DFT results

* SrNi4Sn2 [I4/mcm, no. 140]: DFT (r2SCAN) volume 17 Å³ per atom
* Ba3Sn2S7 [P21/c, no. 14]: r2SCAN+rVV10 volume 29 Å³ per atom [lab value: volume = 28.70 Å³/atom (diffraction)]
* SrCaAl4 [Imm2]: DFT (PBEsol) volume 23 Å³ per atom
* Y3Co [Pnma, no. 62]: DFT (r2SCAN) volume 26 Å³ per atom
* Cu6InGe [Pmm2]: r2SCAN+rVV10 volume 13 Å³ per atom
* rock-salt PbTe [Fm-3m, no. 225]: r2SCAN+rVV10 volume 34 Å³ per atom [lab value: volume = 33.61 Å³/atom (298 K, diffraction)]
* kagome Fe3Sn2: DFT (r2SCAN) volume 16 Å³ per atom
* Ge3AsP2 [C2/m, no. 12]: rev-vdW-DF2 volume 22 Å³ per atom
* BeGeAs2 [I-42d, no. 122]: DFT (r2SCAN) volume 20 Å³ per atom
* Ni4GaGe [Pmc21]: r2SCAN+rVV10 volume 11 Å³ per atom
* GeNbTe6 [C2/m]: DFT (r2SCAN) volume 31 Å³ per atom
* Th [Fm-3m]: DFT (r2SCAN) volume 32 Å³ per atom [lab value: volume = 32.86 Å³/atom (diffraction)]